Simulation summary

PBE+U predicts that KFeVF6 [Imma] has an enthalpy of formation of -3.01 eV/atom.
GGA-PBEsol gives B2 CuPd [Pm-3m, no. 221] an enthalpy of formation of -0.11 eV/atom. As measured, CuPd (Pm-3m) has a formation enthalpy of -25.3 kJ/mol, or -0.131 eV/atom.
r²SCAN gives strontium zirconate [Imma, no. 74] (remark: doubtful: it includes the strain energy of another functional's geometry) an enthalpy of formation of -3.59 eV/atom. Measurements on SrZrO3 (Pnma) find a formation enthalpy of -1767.3 kJ/mol (298 K).
PET-OMat-S (machine-learned potential) predicts that a two-dimensional crystal of S3SeW2 has an enthalpy of formation of -0.76 eV/atom.
WC gives LuScO3 [C2/m] (remark: doubtful: it includes the strain energy of another functional's geometry) an enthalpy of formation of -3.52 eV/atom.
SevenNet-l3i5 (machine-learned potential) predicts that VTiSi [F-43m] has an enthalpy of formation of 0.31 eV/atom.
GGA-PBEsol predicts that BaTiIr6Si4 [P6/mmm] has an enthalpy of formation of -0.52 eV/atom.
SevenNet-0 (machine-learned potential) predicts that AgF3Zn [Pnma, no. 62] has an enthalpy of formation of -1.75 eV/atom.
GGA-PBE predicts that Al4Mg3N8Zn3 [C2, no. 5] (remark: doubtful: it includes the strain energy of another functional's geometry) has an enthalpy of formation of -0.67 eV/atom.
optB88-vdW gives N2TiZr [P4/mmm, no. 123] an enthalpy of formation of -2.14 eV/atom.
PW91 predicts that MoNb [Cmmm, no. 65] has an enthalpy of formation of -0.07 eV/atom.
vdW-DF-cx gives Fe3Ni2 [P4/mmm, no. 123] an enthalpy of formation of -0.02 eV/atom.
r²SCAN gives titanium monoantimonide [Fm-3m, no. 225] an enthalpy of formation of -0.38 eV/atom. Experimentally, TiSb (P63/mmc) has a formation enthalpy of -126.6 kJ/mol (powder, 298 K, high-temperature direct synthesis calorimetry).
GGA-PBEsol gives CGe2Pb2Sn [I-4m2, no. 119] an enthalpy of formation of 0.71 eV/atom.
r²SCAN+D3(BJ) gives AsNbO10Ta2 [Amm2, no. 38] (remark: doubtful: it includes the strain energy of another functional's geometry) an enthalpy of formation of -2.45 eV/atom.
PET-OMat-S (machine-learned potential) gives Co3Fe [P4/mmm, no. 123] an enthalpy of formation of 0.02 eV/atom.